Calculated properties

crystal  symmetry  system  experimental value  method  remark  result
CaHf2N3  P-3m1  -  -  r²SCAN  -  volume 12.4 Å³/atom
Zr3Nb2Os3  P63/mcm  -  -  PBEsol  -  volume 17.9 Å³/atom
PtSiS  Pbca  -  -  Boltzmann equation in the hybrid HSE06  -  share of the lattice thermal conductivity that is tunnelling between modes at 300 K by the Boltzmann equation in HSE06 0.38 %; ratio of the best direction's lattice thermal conductivity to the worst's at 300 K by the Boltzmann equation in HSE06 1.53; lattice thermal conductivity in its worst direction at 300 K by the Boltzmann equation in HSE06 22.98 W/(m K); mean width of the phonons, as a share of their frequency, at 300 K by the Boltzmann equation in HSE06 0.27 %; mean lattice thermal conductivity in HSE06 at 300 K 30.5 W/(m K)
GeS  R3m  -  GeS (orthorhombic layered, Pnma): hole mass 2.44 m_e (along c, 77 K, ARPES)  HSE06 with spin-orbit coupling where it matters, averaged at 300 K  -  mean hole mass in HSE06 0.47 mₑ
Nb2ReRu  Fm-3m  -  -  r²SCAN  -  shear modulus 107 GPa; Young's modulus 282 GPa
Li4Al8Nb3VN16  P21  -  -  r²SCAN  -  formation energy -1.33 eV/atom
Ba2CuO3  P42/mmc  -  -  r2SCAN+U with independent particles and r2SCAN+U's gap  -  electronic permittivity by independent particles 5.62; absorption coefficient at 589 nm 11.61 per μm
ZrCu  Pm-3m  -  -  r2SCAN, from the Fermi surface  -  mean plasma frequency 4.60 eV
YAl7N8  Cm  -  -  DD-r2SCANH with spin-orbit coupling  -  theoretical band gap 5.37 eV
Ga4Hf3Sn2O16  C2/m  -  -  r²SCAN  -  bulk modulus 182 GPa
alpha-stannous oxide  P4/nmm  temperature: 300  -  Boltzmann equation in r2SCAN+rVV10  -  mean width of the phonons, as a share of their frequency, in r2SCAN with dispersion forces at 300 K 4.1 %; share of the lattice thermal conductivity that is tunnelling between modes at 300 K by the Boltzmann equation in r2SCAN 2.55 %
Pd5GaBr2  I4/mmm  -  -  r²SCAN  -  density 8.13 g/cm³; energy above competing phases 50 meV/atom; cohesive energy 3.61 eV/atom; states at Fermi level 0.43 per eV per atom
ScAlO3 (scandium aluminate)  Pbcn  -  ScAlO3 (perovskite, Pnma): shear modulus 140 GPa (isotropic aggregate value)  PBEsol  -  shear modulus 61 GPa; Young's modulus 159 GPa
Ag3Cu5O4  C2/m  -  -  r2SCAN+U  -  net magnetic moment 0.00 μB/atom
KTlIn2TeSe3  C2/c  -  -  r2SCAN+rVV10  -  formation energy -0.81 eV/atom
CuNi5S4  C2  (10-1) face, without spin polarization  -  PBEsol  -  surface energy 0.97 J/m2
La2Gd2Cu2MnO10  P21/c  -  -  r2SCAN+U  -  formation energy -2.80 eV/atom
Hg2As3P  P21  -  -  r²SCAN  -  volume 26.3 Å³/atom
CaRhIn2  Cmcm  -  -  r²SCAN  -  mean ε2 of the transitions between bands from 800 to 2500 nm 29.0; mean absorption of a small sphere in water from 700 to 1350 nm 5.6 μm² per μm³; mean absorption of a small sphere in water from 400 to 700 nm 21.9 μm² per μm³
PdPtS2  P42/m  temperature: 300  -  Boltzmann equation in r2SCAN  -  mean lattice thermal conductivity at 300 K by the Boltzmann equation in r2SCAN 23.38 W/(m K); lattice thermal conductivity in its worst direction at 300 K by the Boltzmann equation in r2SCAN 23.04 W/(m K); ratio of the best direction's lattice thermal conductivity to the worst's at 300 K by the Boltzmann equation in r2SCAN 1.04; mean width of the phonons, as a share of their frequency, in r2SCAN at 300 K 0.2 %; share of the lattice thermal conductivity that is tunnelling between modes at 300 K by the Boltzmann equation in r2SCAN 0.47 %
Sr2SiB2O7  P-421m  -  -  r²SCAN  -  bulk modulus 145 GPa
Y4Co3Ga16  P4/mmm  -  -  r²SCAN  -  theoretical band gap 0.00 eV
NaCaDyZn3O6  P212121  -  -  r²SCAN  -  density 6.13 g/cm³
Ge3Se2S  P21/m  -  -  r2SCAN+rVV10  -  net magnetic moment 0.00 μB/atom
V2GaAl5  P4/mmm  -  -  r²SCAN  -  bulk modulus 132 GPa
CaGeTe2  R-3m  -  -  r2SCAN+rVV10  without LO-TO splitting  highest zone-center phonon frequency 199 cm-1
BiV3O9  C2/m  -  -  r2SCAN+rVV10  -  density 5.14 g/cm³; energy above competing phases 34 meV/atom; cohesive energy 5.60 eV/atom
Hf2Sn4Ta2O13  C2221  (011) surface  -  r²SCAN  -  surface energy 0.97 J/m2
Li6BiTe2  P-3m1  -  -  Meep, on r2SCAN+D4  -  wire-grid extinction ratio at 248 nm 45.9 dB; wire-grid transmittance at 248 nm 38 %
GeSi2  I-4m2  -  -  r2SCAN+rVV10  -  volume 20.8 Å³/atom
LiSc2Al5  I4/mmm  -  -  r2SCAN+rVV10  -  bulk modulus 81 GPa
NbO2 (niobium dioxide)  Pbcn  -  NbO2 (I41/a): density 5.9 g/cm³ (single crystal, 293 K); NbO2 (tetragonal, I41/a): cohesive energy 6.9272 eV per atom (0 K)  r2SCAN+rVV10  -  density 5.90 g/cm³; energy above competing phases 79 meV/atom; cohesive energy 6.92 eV/atom; states at Fermi level 0.31 per eV per atom